The (11-20) facet of Zn4SSe3 (space group P3m1) (3.9 Å thick film) was studied in DFT-PBEsol, where its calculated smallest valence-to-conduction band gap at the same k-point equals 2.854 eV. Within evGW0@r²SCAN, Y3MnAlPS6 (space group P1) (dopants far apart) (remark: not the ground state) is found to have a calculated largest energy gap near the Fermi level of 1.012 eV and a calculated energy gap between occupied and unoccupied states of 1.012 eV. An arsenic substitutional on sulfur in Ti4C2SSe (space group P-6m2) (1 in every 4 substituted) was studied in hybrid DFT (HSE06), where its mean density of states in a window of roughly ±0.4 eV centred on E_F equals 0.211 states/eV per atom. Within DFT (r2SCAN), a neutral missing arsenic atom in SrAg6As2 (space group P4/mmm) (36-atom host supercell) is found to have an average nearest-neighbor outward relaxation at the defect site of -0.075 Å and a maximum host-atom displacement of 0.120 Å. Within mBEEF, the (001) facet of Na2Cu2ZrS4 (space group C2/m) (6.5 Å thick film) (remark: doubtful: it includes the strain energy of another functional's geometry) is found to have a surface formation energy of 0.32 J/m^2. Within DFT-PBEsol, a neutral phosphorus-on-aluminum antisite defect (site 2 of 3) in InAl5P6 (space group C222) (24-atom host supercell) (remark: doubtful) is found to have a total spin moment m_s of the cell of 0.108 Bohr magnetons and a largest local spin magnetic moment μ_spin of 0.014 Bohr magnetons. Within optPBE-vdW, an oxygen substitutional on nitrogen (next to 6 Ti) in VTiCN (space group R3m) (1 in every 8 substituted) is found to have a mean density of states in a window of roughly ±0.4 eV centred on E_F of 0.508 states/eV per atom. Within DFT (r2SCAN), a chromium substitutional on magnesium (site 1 of 2) in Mg3V2O8 (space group Cmce) (1 in every 6 substituted) is found to have a total spin moment m_s of the cell of 4 Bohr magnetons. Pb2TiRuO6 (space group Pm) was studied in DFT-PBEsol (remark: doubtful: it includes the strain energy of another functional's geometry), where its E_mix (ref. PbRuO3 and PbTiO3, both P21/m) equals 31.66 meV/atom. Within DFT (LDA), the (010) surface of Ca2MnBiO6 (space group C2/m) (5.6 Å film) (remark: not the ground state) is found to have a largest local spin magnetic moment μ_spin of 1.896 Bohr magnetons. When KNa2Sb (cubic, Fm-3m) is measured, the electron affinity is 1 eV (p-type photocathode). The (110) facet of KNa2Sb (space group Fm-3m) (10.9 Å thick film) was studied in rev-vdW-DF2, where its EA equals 2.94 eV. As measured, PdGa (P213) has a volume of 14.68 Å³/atom (295 K, diffraction). B20 PdGa was studied in DFT-PBEsol, where its volume per atom equals 14.5 A^3/atom. Within DFT-PBEsol, B31 RhGe is found to have a mean density of states in a window of roughly ±0.2 eV centred on E_F of 0.451 states/eV per atom. Within AM05, a neutral gold-on-antimony antisite defect (site 3 of 3) in Au5Sb3 (space group Pmm2) (gold-rich, 32 atoms/cell) (remark: doubtful: it includes the strain energy of another functional's geometry) is found to have a defect formation energy of 0.53 eV. Na10Pd5S9O (space group P1) (middle dopant–dopant configuration) was studied in HSE12 (remark: doubtful: it includes the strain energy of another functional's geometry), where its E_int of the pair (< 0 for attraction) equals -0.077 eV. Within LAK, Zn substituting for Cu (site 2 of 4) in Ag3Cu4 (space group I4mm) (25% Zn) is found to have a mean density of states in a window of roughly ±0.4 eV centred on E_F of 0.282 states/eV per atom. Ir3PtCu4 (space group C2/m) was studied in WC, where its mean density of states in a window of roughly ±0.4 eV centred on E_F equals 1.114 states/eV per atom. Within DFT-PBEsol, the (010) facet of CsKPt2O4 (space group Amm2) (7.6 Å thick film) is found to have a vacuum work function of 3.66 eV. Within PBEsol+DMFT, Rb2NiS2 (space group Immm) is found to have a maximum PM-phase persistent d-shell moment of 0.000 Bohr magnetons and a maximum short-time (τ = 0) d-shell moment of 0.897 Bohr magnetons. The (11-20) facet of BaTiSe3 (space group P3m1) (9.0 Å thick film) was studied in DFT-PBEsol, where its VBM depth below vacuum equals 3.96 eV. A neutral zinc-on-palladium antisite defect in Zr2PdZn2 (space group P4/mbm) (30-atom host supercell) was studied in WC, where its mean density of states in a window of roughly ±0.4 eV centred on E_F equals 0.783 states/eV per atom. Within v2-sregTM, MoCr8 (space group I4/mmm) is found to have a calculated E_g of 0.00 eV. Pt3Cu4Al (space group R3m) was studied in vdW-DF3-opt1 (remark: doubtful: it includes the strain energy of another functional's geometry), where its ΔE_f equals -0.11 eV/atom. MgWPd6 (space group P4/mmm) was studied in MGGAC, where its mean density of states in a window of roughly ±0.4 eV centred on E_F equals 0.415 states/eV per atom.